Calculated properties

We ran PET-MAD-S 1.6 (machine-learned potential) on Hf1 V5 [P-3m1, #164] and found that its volume per atom is 15 Å³/atom.

We ran PBEsol on Au2 Ga1 Ti1 [Fm-3m, #225] and found that its volume per atom is 16 Å³/atom.

When TaNi2Al [Fm-3m] (+0.5% biaxial strain in the (001) plane) is calculated with PBEsol, the volume per atom is 13 Å³/atom.

When Ba1 Cl1 P1 Sr1 [P3m1, #156] is calculated with PBEsol, the volume per atom is 35 Å³/atom.

We ran optB88-vdW on Co1 In1 Pd1 Sc1 [F-43m, #216] and found that its volume per atom is 16 Å³/atom.

We ran HISS on Pb3 Se2 Te2 Zn1 [Amm2, #38] and found that its volume per atom is 31 Å³/atom.

When Al1 Ga2 In5 N8 [Cm, #8] is calculated with r2SCAN, the volume per atom is 14 Å³/atom.

We ran PET-OMat-S (machine-learned potential) on In4 Pd1 Zn1 [P4/mmm, #123] and found that its volume per atom is 24 Å³/atom.

As measured, unstrained BaTiO3 (P4mm) has a volume of 12.81 Å³/atom (298 K, diffraction). When tetragonal barium titanate (-0.8% biaxial strain in the (110) plane) is calculated with r2SCAN, the volume per atom is 13 Å³/atom.

When CoGa2Al6 [P-62m] is calculated with r2SCAN, the volume per atom is 16 Å³/atom.

We ran LDA on Al4As3Sb [Amm2] and found that its volume per atom is 24 Å³/atom.

We ran PBEsol on Cu2 La1 S4 Y1 [P-3m1, #164] and found that its volume per atom is 27 Å³/atom.

We ran SCAN+rVV10 on Ba1 La1 N1 O1 [R3m, #160] and found that its volume per atom is 20 Å³/atom.

We ran PBEsol on Pd2 Ti3 W1 [Cmmm, #65] (at 3 GPa) and found that its volume per atom is 15 Å³/atom.

We ran r2SCAN on LiSr2CuO4 [P4/mmm] and found that its volume per atom is 13 Å³/atom.

We ran rVV10 on ordered Sn₀.₅Ge₀.₅Se₂ [C2/m, #12] (-1.5% biaxial strain in the (100) plane) and found that its volume per atom is 25 Å³/atom.